Simulation summary

hexagonal GaAgTi4C2 [P6_3/mmc]
functional: r²SCAN
Vzz at the Ag nucleus: -5.70 ×10²¹ V/m²
ηQ(Ag): 0.00
Vzz at the Ga nucleus: -15.7 ×10²¹ V/m²
ηQ(Ga): 0.00
magnitude of the Ga quadrupole coupling constant: 65.0 MHz
maximum gallium nuclear quadrupole resonance (NQR) frequency: 32.5 MHz

SiCl4 [P21/c]
functional: r2SCAN+rVV10
mean Bader basin volume V_Bader of Si: 4.3 Å3
mean Bader basin volume V_Bader of Cl: 33.0 Å3

monoclinic PuCe2Sr3N6 [C2/m]
functional: r²SCAN
volume: 16.9 Å3/atom

tetragonal Al4GaPt [I4_1/amd]
functional: r²SCAN
N(EF): 0.23 per eV per atom

trigonal SnInAsSe [P3m1]
functional: r2SCAN+rVV10
⟨q_Bader⟩(In): 0.81 e
⟨q_Bader⟩(Sn): 0.50 e
⟨q_Bader⟩(As): -0.53 e
⟨q_Bader⟩(Se): -0.77 e

tetragonal RuCuSr2O6 [I4/m]
functional: r2SCAN+U
N(EF): 0.48 per eV per atom

orthorhombic Al8Ag3Ba3 [Immm]
functional: r²SCAN
number of 5p electrons per barium atom in filled states: 6.0
normalized first moment of the occupied Ba 5p projected density of states about EF: -13.92 eV
number of 4d electrons per silver atom in filled states: 9.8
normalized first moment of the occupied Ag 4d projected density of states about EF: -5.72 eV
number of 3p electrons per aluminum atom in filled states: 2.5
normalized first moment of the occupied Al 3p projected density of states about EF: -2.93 eV

hexagonal ScFeO3 [P6_3/mmc]
functional: r2SCAN+U
maximum integrated spin magnetization within an atomic sphere: 3.81 μ_B
experiment: ScFeO3 (R3c): ordered moment = 3.71 μB (for Fe, 5 K, neutron powder diffraction)

Ti2O(PO4)2 [P-1]
functional: r²SCAN
number of 3d electrons per titanium atom in filled states: 2.0
DOS-weighted average of E − E_VBM over occupied Ti 3d states: -3.29 eV
number of 3p electrons per phosphorus atom in filled states: 1.0
DOS-weighted average of E − E_VBM over occupied P 3p states: -5.10 eV
number of 2p electrons per oxygen atom in filled states: 4.9
DOS-weighted average of E − E_VBM over occupied O 2p states: -2.67 eV

monoclinic TiCu2Se3 [P2_1/m]
functional: r2SCAN+rVV10
C11: 36.8 GPa
C12: 18.8 GPa
C13: 22.9 GPa
C22: 123 GPa
C23: 26.4 GPa
C33: 76.4 GPa

orthorhombic RuO2F [Pnna]
functional: r²SCAN
magnitude of the O quadrupole coupling constant: 3.26 MHz
maximum oxygen nuclear quadrupole resonance (NQR) frequency: 0.958 MHz
Vzz at the F nucleus: 14.0 ×10²¹ V/m²
ηQ(F): 0.31

tetragonal RhSc3O [I4/mcm]
functional: r²SCAN
theoretical band gap: 0.00 eV

NbV3Ru4 [P4/mmm]
functional: r²SCAN
mean Bader basin volume V_Bader of Nb: 14.8 Å3
mean Bader basin volume V_Bader of V: 9.0 Å3
mean Bader basin volume V_Bader of Ru: 17.6 Å3

orthorhombic H2SeO4 [P2_12_12_1]
functional: r2SCAN+rVV10
bulk modulus B: 20 GPa

CoVSe3 [Ama2]
functional: r2SCAN+rVV10
number of 3d electrons per cobalt atom in filled states: 7.5
DOS-weighted average of E − E_VBM over occupied Co 3d states: -2.79 eV
number of 3d electrons per vanadium atom in filled states: 3.8
DOS-weighted average of E − E_VBM over occupied V 3d states: -2.07 eV
number of 4p electrons per selenium atom in filled states: 4.5
DOS-weighted average of E − E_VBM over occupied Se 4p states: -3.17 eV

tetragonal CrPbCs2Cl6 [I4/m]
functional: r2SCAN+U+rVV10
electron effective mass m*: 6.10 m₀

tetragonal SnRh4TiMg2 [P4/mmm]
functional: r²SCAN
mean imaginary part of the interband dielectric function from 800 to 2500 nm: 25

hexagonal CaRbP3O9 [P-6c2]
functional: r²SCAN
volume: 15.6 Å3/atom

double perovskite OsScBa2O6
functional: r²SCAN
number of 5p electrons per barium atom in filled states: 5.9
DOS-weighted average of E − E_VBM over occupied Ba 5p states: -11.81 eV
number of 3d electrons per scandium atom in filled states: 1.3
DOS-weighted average of E − E_VBM over occupied Sc 3d states: -4.06 eV
number of 5d electrons per osmium atom in filled states: 5.3
DOS-weighted average of E − E_VBM over occupied Os 5d states: -4.60 eV

hexagonal ZnEuGe [P6_3/mmc]
functional: r²SCAN
ε′(633 nm): 6.1
imaginary part of the dielectric constant at a wavelength of 633 nm: 19

monoclinic InScZnSe3 [P2_1/m]
functional: r2SCAN+rVV10
closest Zn–Se contact distance: 2.42 Å
closest Sc–Se contact distance: 2.65 Å
closest In–Se contact distance: 3.08 Å

tetragonal Ga2SrSi2 [I4/mmm]
functional: r²SCAN
reflectance trough wavelength: 520 nm
reflectivity at the dip wavelength: 54 %

orthorhombic Mo6NbHf [Amm2]
functional: r²SCAN
width of the hyperbolic region: 0.00 eV
mean imaginary part of the interband dielectric function from 800 to 2500 nm: 42

NbNi3Au2 [Cmmm]
functional: r²SCAN
closest Nb–Ni contact distance: 2.56 Å
closest Ni–Au contact distance: 2.65 Å

LaYPd4In2 [P-6m2]
functional: r²SCAN
C11: 155 GPa
C12: 88.4 GPa
C13: 68.8 GPa
C33: 131 GPa
C44: 30.3 GPa

tetragonal Sn4AgPd15 [P4/mmm]
functional: r²SCAN
ε′(633 nm): -7.8
imaginary part of the dielectric constant at a wavelength of 633 nm: 28

monoclinic Sr4NaF10 [C2/m]
functional: r2SCAN shifted to the HSE06 gap
direct absorption onset at α = 1 μm⁻¹: 3.44 eV
theoretical absorption onset relative to the band gap: 0.00 eV
direct absorption onset at α = 10 μm⁻¹: 3.55 eV
α_direct at λ = 589 nm: 0.00 per μm
maximum theoretical PV efficiency for a 0.5-micrometer-thick absorber (direct absorption only): 1.5 %

triclinic C13H13AgN2O2S [P-1]
functional: r2SCAN+rVV10
number of 2p electrons per nitrogen atom in filled states: 3.7
DOS-weighted average of E − E_VBM over occupied N 2p states: -4.62 eV
number of 1s electrons per hydrogen atom in filled states: 0.7
DOS-weighted average of E − E_VBM over occupied H 1s states: -5.94 eV
number of 3p electrons per sulfur atom in filled states: 1.5
DOS-weighted average of E − E_VBM over occupied S 3p states: -7.62 eV

tetragonal TlGdP2O8 [I-4m2]
functional: r²SCAN
number of 4f electrons per gadolinium atom in filled states: 7.1
DOS-weighted average of E − E_VBM over occupied Gd 4f states: -1.78 eV
number of 3p electrons per phosphorus atom in filled states: 1.0
DOS-weighted average of E − E_VBM over occupied P 3p states: -4.81 eV
number of 2p electrons per oxygen atom in filled states: 5.0
DOS-weighted average of E − E_VBM over occupied O 2p states: -2.53 eV

Y2Zn17 [R-3m]
functional: r²SCAN
⟨q_Bader⟩(Y): 1.62 e
⟨q_Bader⟩(Zn): -0.19 e

CmVS3 [Pnma]
functional: r²SCAN
volume: 18.9 Å3/atom

monoclinic UPb2Na3S6 [C2/m]
functional: r²SCAN
closest U–S contact distance: 2.63 Å
closest Na–S contact distance: 2.86 Å
closest Pb–S contact distance: 2.93 Å